r2SCAN+rVV10 run on tetragonal ordered ZnTe0.5Se0.5 in P-4m2 finished: magnetic moment per atom = 0.0 μ_B/atom
r²SCAN run on trigonal Cl2 Cs3 F6 Li2 Sc1 in P-3m1 finished: formation energy from the elements = -3.2 eV per atom
Boltzmann equation in r2SCAN run on zinc blende GaN in F-43m, temperature: 300, grain: 1 finished: directionally averaged lattice thermal conductivity κL at room temperature from the r2SCAN phonon BTE = 224.05 W/mK, r2SCAN BTE phonon thermal conductivity κph in the direction of poorest heat conduction at room temperature = 224.05 W/mK, lattice thermal conductivity anisotropy ratio κ_max/κ_min at room temperature (BTE, r2SCAN) = 1.00, mean relative phonon linewidth at room temperature (BTE, r2SCAN) = 0.16 %, relative coherence contribution to the lattice thermal conductivity at room temperature (BTE, r2SCAN) = 0.55 %, orientationally averaged lattice thermal conductivity κ_lat for 1 nm grains at room temperature from the Boltzmann transport equation with r2SCAN = 1.81 W/mK; vs experiment: GaN (P63mc): thermal conductivity = 220 W/(m K)
Boltzmann equation in r2SCAN run on MgMnTeO6 in P312 (remark: without scattering by spins) finished: lattice thermal conductivity anisotropy ratio κ_max/κ_min at room temperature (BTE, r2SCAN) = 2.46, r2SCAN BTE phonon thermal conductivity κph in the direction of poorest heat conduction at room temperature = 6.65 W/mK, r²SCAN-calculated mean κph at room temperature = 13.1 W/mK
r2SCAN+rVV10 run on orthorhombic CH in Pnma finished: formation energy from the elements = 0.0 eV per atom
r2SCAN+U run on tetragonal Cu1 Li1 O2 in I4/m finished: density ρ = 3.63 g/cm³, formation energy ΔEcp relative to the most competing phases = 77 meV atom⁻¹
PBEsol+U, on the structure from r2SCAN+U, of the electrons alone, at long wavelengths run on orthorhombic Ge1 Mn2 O12 Ti3 in Cmmm finished: refractive index n = 2.866, double refraction = 0.213
r2SCAN+rVV10 run on trigonal As2 K1 Na1 Zn2 in P-3m1, (01-11) surface plane finished: specific surface energy = 0.7 J m-2
r2SCAN+rVV10 run on trigonal S2 W1 in P31m finished: volume per atom = 19 Å³/atom; vs experiment: S2 W1 (R3m): volume = 17.74 Å³/atom (diffraction)
r2SCAN+rVV10 run on trigonal Cl1 Ga1 Se1 in P3m1, (0001) surface plane (remark: may be polar) finished: specific surface energy = 0.2 J m-2
HSE06 run on WMoSe4 in P-6m2 finished: computed Eg^dir = 1.66 eV; vs experiment: WMoSe4 (alloy, P63/mmc): smallest direct gap = 1.6 eV (80 K, reflectance)
r²SCAN run on orthorhombic Be1 Co2 O4 in Imma finished: density ρ = 5.57 g/cm³, formation energy ΔEcp relative to the most competing phases = 70 meV atom⁻¹, atomisation energy per atom = 5.25 eV per atom